## Sb2Te3, sheet, +2% biaxial strain in its plane
PBE+D4 results
energy relative to the unstrained cell: 5.828 meV/atom
mean in-plane stress, positive in tension: 1.478 N/m

## Cd6S3Se2Te in P31m, +1.5% uniaxial strain along [1-100]
PBE results
lattice constant a: 7.584 Å
lattice constant c: 7.068 Å
density: 5.037 g/cm³
mean distance to the nearest neighbour: 2.617 Å
shortest distance from Cd to its first shell of neighbours: 2.573 Å
longest distance from Cd to its first shell of neighbours: 2.848 Å

## rhombohedral Al2 Ga1 In2 P5 in R3m, No. 160, biaxially strained by -1% in the (10-10) plane
PET-MAD-S 1.6+D3(BJ) (machine-learned potential) results
energy relative to the unstrained cell: 1.969 meV/atom
mean in-plane stress, positive in tension: -1.465 GPa

## zincblende GaN in F-43m, No. 216
HSE06@PBE results
theoretical smallest direct gap: 2.736 eV
measured: band gap = 3.3 eV (zincblende, 0 K, direct)

## orthorhombic Bi1 O6 Sr2 Ta1 in Pmm2, No. 25
r2SCAN results
remark: doubtful
mean electron effective mass: 2.22 m_e

## HfTi2VN4 in P2/m, on the lattice of HfTi2NbN4
PBE results
mean distance to the nearest neighbour: 2.169 Å
mean distance from the V site to its 6 nearest neighbours: 2.195 Å

## Mo3InTe3 in P63/m, +3% biaxial strain in the (0001) plane, other dimensions held
LDA results
energy relative to the unstrained cell: 9.213 meV/atom
mean in-plane stress, positive in tension: 1.893 GPa

## Sn2WMoS8 in Pmm2, -4.5% biaxial strain in the (100) plane
rVV10 results
longest distance from Sn to its first shell of neighbours: 2.723 Å
strain normal to the (100) plane: 2.118 %

## wurtzite InSb in P63mc, +3.6% biaxial strain in the (11-20) plane
PBE results
lowest optical phonon at the zone centre (negative if imaginary): 33.37 cm⁻¹

## cubic Cr in Fm-3m, No. 225
TPSS results
volume: 11.5 Å³/atom
measured: volume = 12.46 Å³/atom (diffraction)

## orthorhombic Fe1 Ni1 Pd1 Pt1 in Pmmm, No. 47
PBE results
net magnetic moment: 1.18 μB/atom

## tetragonal Al1 Bi1 La2 O6 in I4/m, No. 87
MS2 results
theoretical smallest direct gap: 2.754 eV

## trigonal C2 Hf3 Mo3 N4 in P3m1, No. 156, ε_biax = +1.5% in the (11-20) plane, all other strains zero
LDA results
mean distance to the nearest neighbour: 2.218 Å
shortest distance from C to its first shell of neighbours: 2.182 Å
longest distance from C to its first shell of neighbours: 2.327 Å

## tetragonal Mn2 Ni1 Zn1 in P4/mmm, No. 123, +2% axial strain in the [100] direction
r2SCAN+rVV10 results
density of states within about 0.2 eV of the Fermi level: 0.465 states/eV per atom
mean Fermi velocity: 5.448 10⁵ m/s
spin polarisation near the Fermi level: -33.90 %
largest spin moment on one atom: 3.819 μB

## Al2 S4 Zn1, freestanding sheet
PBE+D3(BJ) results
mean distance to the nearest neighbour: 2.268 Å
height between the outermost atoms: 9.045 Å
lattice constant a: 3.628 Å
mean distance from the Al site to its first shell of neighbours: 2.384 Å

## rhombohedral In1 O3 Sc1 in R32, No. 155
PBE results
formation energy: -2.52 eV/atom

## Na3SbS3 in R3c, at 2 GPa
GLLB-SC results
hole mass (harmonic mean over directions): 0.893 m_e

## tetragonal Al2 La1 O6 Y1 in P4/mmm, No. 123
PBE results
volume: 10.7 Å³/atom

## RhNi in R-3m
PBEsol results
net magnetic moment: 0.49 μB/atom

## orthorhombic Co5 Fe1 Mn1 Pt1 in Pmmm, No. 47
MACE-MPA-0 (machine-learned potential) results
shear modulus (Hill average): 83.22 GPa
Young's modulus (Hill average): 216.3 GPa
Poisson's ratio (Hill average): 0.300
longitudinal speed of sound in a polycrystal: 5.316 km/s
transverse speed of sound in a polycrystal: 2.842 km/s
elastic Debye temperature: 411.7 K

## δ′-NbN in P63/mmc, started as NiAs type
PBEsol results
formation energy: -1.41 eV/atom
measured: NbN (phase not stated): formation enthalpy = -56.2 kcal/mol (298 K)

## La2YLuO6 in P3m1, -2.25% biaxial strain in the (0001) plane
PBE results
energy relative to the unstrained cell: 12.99 meV/atom
mean in-plane stress, positive in tension: -6.230 GPa

## tetragonal Cu1 Nb2 in P4/mmm, No. 123, same cell size and shape as Ga2Cu
PW91 results
density of states within about 0.2 eV of the Fermi level: 0.832 states/eV per atom
mean Fermi velocity: 4.086 10⁵ m/s

## AlBP2 in Pmma
PET-OMAD-S (machine-learned potential) results
remark: doubtful: it includes the strain energy of another functional's geometry
formation energy: 0.19 eV/atom